Computed values

At the MACE-MPA-0 (machine-learned potential) level, LaCoSnN (P4/nmm) shows a mean atomic volume of 18.1 Å3/atom. According to DFT-r2SCAN, Y<sub>2</sub>Ni<sub>4</sub>AlGe<sub>3</sub> (P-4m2) (+1.5% uniaxial deformation along [100]) has a mean atomic volume of 15.8 Å3/atom. According to DFT-PBEsol, Li<sub>3</sub>Cu<sub>7</sub> (C2/m) has a mean atomic volume of 11.6 Å3/atom. At the DFT-r2SCAN level, In<sub>3</sub>Sc<sub>2</sub>N<sub>5</sub> (C2/m) shows a mean atomic volume of 12.2 Å3/atom. According to rVV10, UFe2Ge2 (I4/mmm) has a mean atomic volume of 16.1 Å3/atom. According to rev-vdW-DF2, MgSbSe<sub>3</sub> (R-3) has a mean atomic volume of 26.6 Å3/atom. According to DFT-r2SCAN, FeCoPtAu<sub>5</sub> (Pmm2) has a mean atomic volume of 16.0 Å3/atom. According to r²SCAN+D3(BJ), PtSSe (P3m1) (+0.5% uniaxial strain along [11-20]) has a mean atomic volume of 19.8 Å3/atom. At the DFT-r2SCAN level, YLuN2 (P-3m1) (at 12 GPa) shows a mean atomic volume of 13.2 Å3/atom. At the DFT-PBEsol level, K2NiF4-type Sr<sub>2</sub>VO<sub>4</sub> (+0.75% isotropic strain within the (001) plane) shows a mean atomic volume of 13.0 Å3/atom. As measured, unstrained Sr2VO4 (I4/mmm) has a volume of 13.22 Å³/atom (diffraction). At the SOGGA level, Sr<sub>2</sub>Pt<sub>3</sub>AuSn<sub>4</sub> (P-4m2) shows a mean atomic volume of 22.8 Å3/atom. At the DFT-r2SCAN level, RbLi3Al4H4 (Pm) shows a mean atomic volume of 20.2 Å3/atom. At the DFT-r2SCAN level, Pb3Hf2S7 (I4/mmm) shows a mean atomic volume of 24.8 Å3/atom. At the DFT-PBEsol level, AgHg<sub>2</sub>GaTe<sub>4</sub> (I-4) shows a mean atomic volume of 32.1 Å3/atom. At the DFT-r2SCAN level, CoPtGa<sub>8</sub> (Cmmm) shows a mean atomic volume of 17.7 Å3/atom. At the DFT-HSE06 level, Sc<sub>3</sub>HfZn<sub>4</sub> (P4/mmm) shows a mean atomic volume of 18.6 Å3/atom. According to SevenNet-l3i5 (machine-learned potential), SrEuPd<sub>4</sub>Sn<sub>4</sub> (P4mm) has a mean atomic volume of 23.7 Å3/atom. At the MACE-MPA-0 (machine-learned potential) level, MgHgZn<sub>2</sub>Te<sub>2</sub>Se<sub>2</sub> (P1) shows a mean atomic volume of 29.3 Å3/atom. At the GFN1-xTB (tight binding) level, In<sub>2</sub>AsAl<sub>2</sub>P<sub>5</sub> (I-4m2) shows a mean atomic volume of 22.8 Å3/atom. At the DFT-PBEsol level, Sc<sub>4</sub>PdPt<sub>2</sub>Ga (R-3m) (-0.75% uniaxial deformation along [0001]) shows a mean atomic volume of 17.5 Å3/atom. According to PET-OMat-S (machine-learned potential), Hf<sub>3</sub>Nb (Cmcm) has a mean atomic volume of 21.4 Å3/atom. According to DFT-PBEsol, Sc<sub>2</sub>Ni<sub>6</sub>B (Fm-3m) has a mean atomic volume of 11.6 Å3/atom. At the HSE03 level, NbW<sub>2</sub>Mo<sub>8</sub> (C2/m) shows a mean atomic volume of 15.7 Å3/atom. At the SevenNet-0 (machine-learned potential) level, ScSb (P6<sub>3</sub>/mmc) (optimized from the NiAs prototype) shows a mean atomic volume of 25.7 Å3/atom. In experiments on ScSb (Fm-3m), the volume is 25.05 Å³/atom (diffraction).